Q: What does SevenNet-l3i5 (machine-learned potential) give for CaLaAlO4 (I4mm)?
A: The E_form is -3.19 eV per atom.

Task: estimate the DFT (PBE) result for LaFe3Si2 (P6/mmm) (remark: not the ground state).
Answer: bulk modulus B 133 GPa

Task: estimate the PBE+U result for Na11Ag3Mn2O9 (#143).
Answer: net magnetization 0.40 Bohr magnetons per atom

Task: estimate the PBE+D3(BJ) result for WMoO4 (P-3m1) (remark: without LO-TO splitting).
Answer: highest-frequency Γ mode without LO–TO splitting 726 1/cm

Task: estimate the DFT-LDA result for L12 TaIr3 (#221).
Answer: mean density of states in a window of roughly ±0.2 eV centred on EF 0.360 states/eV per atom and average band velocity magnitude at EF 6.224 10⁵ m/s

Task: estimate the WC result for CuAu-ordered GaAs0.5P0.5 (-4.5% biaxial strain parallel to (001)).
Answer: effective mass of electrons 0.32 m_e

Task: estimate the r2SCAN meta-GGA result for ordered ThNBr0.5Cl0.5 (#11) (-3% biaxial strain parallel to (001)).
Answer: effective mass of electrons 0.65 m_e

Experiment gives unstrained SiC (27-layer polytype, R3m) a volume of 10.34 Å³/atom (diffraction).
Q: What does EDIP (force field) give for 27R-SiC (#160) (uniaxial [1-100] strain of -2.4%)?
A: The cell volume per atom is 10.2 Å³/atom.

Q: What does DFT (PBE) give for an atomically thin sheet of ordered AlSe0.5S0.5?
A: The directional harmonic mean hole mass ⟨1/mh*⟩⁻¹ is 2.427 m_e.

Task: estimate the DFT-LDA result for Rb2AgSb (Cmcm).
Answer: effective mass of electrons 0.25 m_e

Q: What does MACE-MPA-0 (machine-learned potential) give for CoCu (#187)?
A: The modulus of rigidity (Hill average) is 59.21 GPa, the Young's modulus (Voigt–Reuss–Hill average) is 158.4 GPa, the single-crystal elastic constant C11 is 278.4 GPa, the single-crystal elastic constant C12 is 175.1 GPa, the single-crystal elastic constant C13 is 74.31 GPa and the single-crystal elastic constant C33 is 273.1 GPa.

Task: estimate the PBE+D3(BJ) result for Na2BiSbO6 (#146).
Answer: effective mass of electrons 0.41 m_e

Q: What does rigid-ion Morse (force field) give for Mg4GeSnO8 (P3m1)?
A: The cell volume per atom is 11.9 Å³/atom.

Task: estimate the PBE+U result for NaCr3F10 (#43).
Answer: cell volume per atom 13.8 Å³/atom

Q: What does DFT-LDA give for KLaTi2O6 (#123) (-1% biaxial strain parallel to (001))?
A: The cell volume per atom is 11.3 Å³/atom.

Task: estimate the PET-OMAD-S (machine-learned potential) result for NbAg (#51).
Answer: cell volume per atom 17.0 Å³/atom

Task: estimate the HSE06@PBE result for an atomically thin sheet of Sb2S3 (+0.8% uniaxial strain along the shortest lattice vector).
Answer: calculated Eg^dir 1.462 eV

Task: estimate the r2SCAN meta-GGA result for ordered Ge0.125Si0.875C (#160) (+1.6% biaxial strain parallel to (0001)).
Answer: unit-cell edge length a 3.147 Å, c lattice constant 60.65 Å, mass density 3.499 g/cm³, mean NN distance 1.895 Å, shortest center-to-vertex distance in the Si coordination polyhedron 1.885 Å and longest Si–neighbour distance in the first coordination sphere 1.920 Å

Task: estimate the SevenNet-0 (machine-learned potential) result for Mg2TiGeO6 (R3).
Answer: E_form -2.56 eV per atom

Task: estimate the DFT-LDA result for ScVZn2 (#123) (ferromagnetic).
Answer: spin polarization ratio near the Fermi energy 4.59 %

Q: What does DFT (PBEsol) give for Nb3VO8 (#65) (remark: not the ground state; doubtful)?
A: The E_form is -2.59 eV per atom.

Q: What does HSE06 hybrid DFT give for cubic antiperovskite Na3OCl (+1% biaxial strain parallel to (001))?
A: The calculated band gap is 3.70 eV.

Task: estimate the DFT (PBE) result for ordered Ta0.5Nb0.5VN2 (#25) (+2% biaxial strain parallel to (001)).
Answer: cell volume per atom 10.2 Å³/atom

Q: What does DFT (PBE) give for Fe5CoPtNi (P4/mmm) (+0.8% uniaxial strain along [010])?
A: The mean density of states in a window of roughly ±0.2 eV centred on EF is 0.968 states/eV per atom, the spin polarization ratio near the Fermi energy is -48.38 % and the maximum local spin moment is 2.628 μ_B.

Q: What does r2SCAN meta-GGA give for KNbSe3 (#160)?
A: The effective mass of electrons is 0.43 m_e.

Q: What does DFT (PBE) give for ordered Mg0.5Cd0.5Se (#160) ((10-10)-plane biaxial strain: +1%, cell clamped out of plane) (remark: doubtful)?
A: The average ε∞ is 5.957 and the n_avg (long-wavelength limit, mean over directions) is 2.441.

In the lab, GeS (amorphous) shows a density of 3.31 g/cm³ (red-brown form, specific gravity).
Q: What does DFT (PBE) give for GeS (R3m)?
A: The mass density is 4.175 g/cm³, the mean NN distance is 2.558 Å, the unit-cell edge length a is 3.809 Å and the mean bond length between the S site and its 3 nearest neighbours is 2.558 Å.

Task: estimate the vdW-DF-C09 result for TiNi2Al (#225).
Answer: cell volume per atom 12.5 Å³/atom

Q: What does DFT-LDA give for ordered ZnS0.4Se0.2Te0.4 (#160)?
A: The E_form is -0.54 eV per atom.

Q: What does vdW-DF-cx give for ordered W0.25Mo0.75S1.5Se0.5 (#6)?
A: The calculated Eg^dir is 1.481 eV.

When Ge (Fd-3m) is measured, the bulk modulus is 77.8 GPa (single crystal, 298 K, from single-crystal stiffnesses).
Q: What does DFT (PBE) give for simple cubic Ge (#221)?
A: The bulk modulus B is 68 GPa.

Task: estimate the WC result for PdNiV (P4/nmm).
Answer: net magnetization 0.28 Bohr magnetons per atom